First-principles data

CoZnS2 (space group I-42d) by r2SCAN -> volume 18.8 Å³/atom
Cu3KTe3 (space group Cmcm) by r²SCAN+rVV10 -> energy of formation -0.34 eV/atom
MoVCl6 (space group F222) by r²SCAN+U+rVV10 -> energy of formation -1.40 eV/atom
V2CaO4 (space group P21/m) by r2SCAN -> net moment 0.00 μB/atom
LiFe3V2O8 (space group C2/m) by r²SCAN+U -> largest atomic moment 3.95 μB, magnetisation 0.08 T, lead of parallel spins over the best other order -188 meV per magnetic atom
BeOsHf (space group P-62m) by r2SCAN -> energy of formation -0.27 eV/atom
IOF3 (space group Cm) by HSE06 -> computed least direct gap 4.75 eV
NaKSO4 (space group P-3m1) by r2SCAN -> volume 13.8 Å³/atom; vs lab value: NaKSO4 (P3m1): volume = 13.96 Å³/atom (diffraction)
PtHgCs2Cl6 (space group I4/mmm) by r2SCAN -> volume 30.8 Å³/atom
IrVB (space group Pnma) by r2SCAN -> shear modulus 127 GPa, Young's modulus 333 GPa
Lu14Na4K5RbO26 (space group Pm) by r²SCANh -> energy of formation -3.15 eV/atom
Zr2CoH5 (space group I4cm) by r2SCAN -> energy of formation -0.44 eV/atom
ordered VI0.5Br2.5 (space group Cm) by r²SCAN+U -> energy of formation -0.97 eV/atom
Hg3O2(TeO3) (space group P3m1) by r²SCAN+rVV10 -> energy of formation -0.57 eV/atom
ordered Sr0.5Ca0.5 (space group Fd-3m) by r2SCAN -> density 2.16 g/cm³, energy above competing phases 31 meV/atom, cohesive energy 1.91 eV/atom, states at Fermi level 1.59 per eV per atom
CoCs2H7 (space group Imm2) by r2SCAN -> volume 17.7 Å³/atom